| Formula | Symmetry | System | Theory | Remark | Result | observed |
|---|---|---|---|---|---|---|
| BAlPSb | R3m | - | M06-SX | - | computed band gap 1.2 eV | - |
| In2Ga3AlP6 | P3m1 | - | GFN1-xTB (tight binding) | - | lowest optical phonon at the zone centre (negative if imaginary) 35.03 cm⁻¹ | - |
| AgCuAl2Se4 | I-4 | - | DFT-HSE06 | - | volume 23 Å³/atom | - |
| Cd2Zn2Se3Te | Cm | - | Stillinger-Weber (force field) | without LO-TO splitting | highest zone-center phonon 307 cm-1 | - |
| foordite (SnNb2O6) | - | - | DFT-r2SCAN | - | lattice constant a 17.17 Å; lattice constant b 4.891 Å; lattice constant c 5.587 Å; density 5.672 g/cm³; mean distance to the nearest neighbour 1.909 Å; β of the conventional cell 91.42 ° | SnNb2O6 (C2/c): a = 17.12 Å (film, 20 nm, X-ray diffraction, on the paper's own axes) |
| V2Al3 | C2/m | uniaxial [001] strain of +2% | MN15-L | - | computed band gap 0.0 eV | - |
| Cu2HgTiS4 | I-42m | - | DFT-r2SCAN | - | density 5.185 g/cm³; mean distance to the nearest neighbour 2.329 Å; lattice constant a 5.491 Å; lattice constant c 10.70 Å; mean distance from the Ti site to its 4 nearest neighbours 2.294 Å | - |
| Ta4Au | I4/m | biaxially strained by +1% in the (110) plane | DFT-HSE06 | - | computed band gap 0.0 eV | - |
| Ba2N2Cl | C2/c | - | DFT-HSE06 | - | density of states within about 0.2 eV of the Fermi level 0.150 states/eV per atom | - |
| AlSc4Zr | P4/mmm | - | DFT-r2SCAN | - | resistivity at 300 K 90 μΩ cm | - |
| CrNi4 | I4/m | using the WNi4 cell parameters | DFT-r2SCAN | - | lowest optical phonon at the zone centre (negative if imaginary) 178.0 cm⁻¹ | - |
| SnCGeSi5 | Pmm2 | - | mBEEF | - | formation energy 0.3 eV/atom | - |